{"formula": "Pt3Co6TaTi2", "sg": "Pmm2", "xc": "EAM (force field)", "G_Hill [GPa]": 65.01, "polycrystalline Young's modulus (Hill) [GPa]": 176.0, "polycrystalline Poisson's ratio ν (Hill average)": 0.354, "longitudinal wave speed cL in a polycrystal [km s⁻¹]": 4.797, "transverse wave speed cT in a polycrystalline solid [km s⁻¹]": 2.281, "Debye characteristic temperature from elastic data [K]": 321.1}
{"formula": "Pd3AgCu2Sn2", "sg": "Pm", "xc": "r2SCAN", "density of states within about 0.2 eV of the Fermi energy [states/eV per atom]": 0.344}
{"formula": "Cu4Na2S3", "sg": "C2/m", "case": "-1.2% (010) biaxial strain", "xc": "HSE06", "calculated minimum vertical band gap [eV]": 0.907}
{"formula": "4H-SiC", "case": "initial space group P63mc, form 1", "xc": "PET-OMAD-S (machine-learned potential)", "energy relative to the R3m phase [meV/atom]": 0.23}
{"formula": "ordered Sn0.5Ge0.5S", "sg": "Pmn21", "xc": "rVV10", "V/N [Å³ per atom]": 24}
{"formula": "SrCaRu2O6", "sg": "I-42m", "case": "-1.6% biaxial strain in the (001) plane", "xc": "r2SCAN", "spin polarisation near the Fermi level [%]": -93.76, "maximum atom-resolved spin moment [μB]": 1.427, "strain energy per atom [meV/atom]": 6.740, "⟨σ∥⟩ (tension positive) [GPa]": -5.447}
{"formula": "15R-ZnS", "sg": "R3m", "case": "-1.2% uniaxial strain along [11-20]", "xc": "mBJ", "reciprocal of the direction-averaged inverse hole effective mass [m_0]": 0.672, "measured": "unstrained ZnS (phase not stated): hole mass = 0.59 m_e"}
{"formula": "CuAu-ordered GaAs0.5P0.5", "case": "-1.5% (001) biaxial strain", "xc": "PBEsol", "V/N [Å³ per atom]": 21}
{"formula": "Mo3TiC4", "sg": "C2/m", "xc": "PBE", "calculated band gap [eV]": 0.0}
{"formula": "Ti2ZrBa3Se9", "sg": "P4mm", "case": "+2.4% (100) biaxial strain", "xc": "PBE", "density of states within about 0.4 eV of the Fermi energy [states/eV per atom]": 0.234}
{"formula": "ZrPbO3", "sg": "Amm2", "case": "+0.8% (010) biaxial strain", "xc": "LDA", "CBM effective mass [m_0]": 0.33}
{"formula": "Si3GeO8", "sg": "C2", "xc": "HSE06", "calculated minimum vertical band gap [eV]": 6.579}
{"formula": "ordered Ga0.5Al0.5P", "sg": "P3m1", "xc": "PBE", "ε(0)": 12}
{"formula": "ordered WSe1.5S0.5", "sg": "Cm", "case": "+2.4% (001) biaxial strain", "xc": "GFN1-xTB (tight binding)", "strain energy per atom [meV/atom]": 13.27, "⟨σ∥⟩ (tension positive) [GPa]": 4.668}
{"formula": "cubic MnCsF3", "xc": "r2SCAN", "remark": "not the ground state", "V/N [Å³ per atom]": 16}
{"formula": "Co7Sc4Ge6", "sg": "Im-3m", "case": "+0.8% uniaxial deformation along [111]", "xc": "LDA", "density of states within about 0.4 eV of the Fermi energy [states/eV per atom]": 0.593, "strain energy per atom [meV/atom]": 0.742, "uniaxial normal stress (compression negative) [GPa]": 2.205}
{"formula": "ordered Ga0.625Al0.375Se", "sg": "P3m1", "case": "+1% (0001) biaxial strain", "xc": "PET-OMat-S+D3(BJ) (machine-learned potential)", "V/N [Å³ per atom]": 25}
{"formula": "Al2Ga2PAs3", "sg": "P-4m2", "case": "-1% (001) biaxial strain", "xc": "r2SCAN", "a [angstrom]": 3.939, "c [angstrom]": 11.32, "density [g/cc]": 4.245, "mean distance to the closest neighbouring atom [angstrom]": 2.419, "shortest Al nearest-neighbour distance [angstrom]": 2.388, "longest Al–X distance (X = first-shell neighbor) [angstrom]": 2.438}
{"formula": "NiPtPd", "sg": "P3m1", "case": "using the CoPtNi cell parameters", "xc": "PBEsol", "mean distance to the closest neighbouring atom [angstrom]": 2.486, "mean bond length between the Pd site and its 12 nearest neighbours [angstrom]": 2.606}
{"formula": "Al2NbCs3Ge3", "sg": "P-62m", "xc": "PBEsol", "density of states within about 0.2 eV of the Fermi energy [states/eV per atom]": 0.840}
{"formula": "Sn8AuCo", "sg": "C222", "xc": "PBEsol", "lowest ω_opt(Γ) (< 0 if imaginary) [cm-1]": 46.23}
{"formula": "MoWO5", "sg": "I4mm", "xc": "LDA", "density of states within about 0.2 eV of the Fermi energy [states/eV per atom]": 0.414}
{"formula": "ZrCoCe2O6", "sg": "Fm-3m", "xc": "PBE", "E_f [eV per atom]": -2.6}
{"formula": "KLiTa2O6", "sg": "Amm2", "xc": "PBE", "E_f [eV per atom]": -2.7}
{"formula": "AgSbTe2", "sg": "R-3m", "xc": "PBEsol+SOC", "remark": "doubtful", "Fermi-surface average of vF [10⁵ m/s]": 6.318}
{"formula": "NiCoSi4", "sg": "C2/m", "case": "-4.5% biaxial strain in (010), no Poisson relaxation", "xc": "PET-OMAD-S (machine-learned potential)", "strain energy per atom [meV/atom]": 72.36, "⟨σ∥⟩ (tension positive) [GPa]": -23.09}
{"formula": "Al3P2As", "sg": "Imm2", "case": "-1.5% uniaxial deformation along [001]", "xc": "GFN1-xTB (tight binding)", "V/N [Å³ per atom]": 21}
{"formula": "Ga2SeS", "sg": "P63mc", "case": "-1.5% biaxial strain in the (0001) plane, other dimensions held", "xc": "GW (G0W0@PBE)", "calculated minimum vertical band gap [eV]": 2.624}
{"formula": "NiCo2V3Si3", "sg": "P3m1", "case": "+1.6% strain along the [1-100] axis, no transverse cell relaxation", "xc": "r2SCAN", "remark": "doubtful: the cells may differ in a second way, such as a distortion that only some of them made, so their differences needn't come from the stated change", "density of states within about 0.2 eV of the Fermi energy [states/eV per atom]": 0.228, "spin polarisation near the Fermi level [%]": 84.88, "maximum atom-resolved spin moment [μB]": 0.830, "strain energy per atom [meV/atom]": 1.875, "uniaxial normal stress (compression negative) [GPa]": 4.346}
{"formula": "ordered Sn0.5Si0.5O2", "sg": "I41/a", "xc": "PBEsol", "lowest ω_opt(Γ) (< 0 if imaginary) [cm-1]": 156.8, "average ε∞": 4.472, "directionally averaged long-wavelength refractive index": 2.115, "Δn (ne − no)": 0.015}
{"formula": "tetragonal perovskite TiBaO3", "case": "-3% uniaxial deformation along [001]", "xc": "SevenNet-0 (machine-learned potential)", "V/N [Å³ per atom]": 13, "measured": "unstrained TiBaO3 (P4mm): volume = 12.81 Å³/atom (298 K, diffraction)"}
{"formula": "Mo4Te3", "sg": "R-3m", "xc": "PBE+D3(BJ)", "V/N [Å³ per atom]": 19}